Computed values

SiO2 in P6222, -0.8% biaxial strain in the (11-20) plane
functional: MACE-MPA-0 (machine-learned potential)
volume: 13.9 Å³ per atom
measured: unstrained SiO2 (P6222): volume = 13.23 Å³/atom (diffraction)

HfZrCN in R3m, +1.5% biaxial strain in the (0001) plane
functional: GGA-PBEsol
volume: 12.3 Å³ per atom

InB₇N₈ in #35
functional: rev-vdW-DF2
volume: 9.8 Å³ per atom

Pb₂HfTiO₆ in #25
functional: GGA-PBE
volume: 13.9 Å³ per atom

MgHf₂Nb in #25
functional: PET-OMAD-S (machine-learned potential)
volume: 20.2 Å³ per atom

In₂GaSb₃ in #119
functional: GGA-PBEsol
volume: 32.6 Å³ per atom

CsCl-type MgY
functional: GGA-PBEsol
volume: 26.5 Å³ per atom
measured: volume = 27.20 Å³/atom (diffraction)

HfZrF8 in C222
functional: PET-MAD-S 1.6+D3(BJ) (machine-learned potential)
volume: 12.0 Å³ per atom

spinel Si₃N₄, (001) plane strained biaxially by -1.2%
functional: GFN1-xTB (tight binding)
volume: 8.9 Å³ per atom
measured: unstrained Si3N4 (P63/m): volume = 10.39 Å³/atom (150 K, diffraction)

GeSi₂N₄ in #9, (001) plane strained biaxially by -3%
functional: GFN1-xTB (tight binding)
volume: 10.5 Å³ per atom

GaAlO₃ in #8
functional: GGA-PBE
volume: 10.3 Å³ per atom

Mg5CdO6 in C2/m, +0.75% biaxial strain in the (001) plane
functional: PET-MAD-S 1.6 (machine-learned potential)
volume: 10.1 Å³ per atom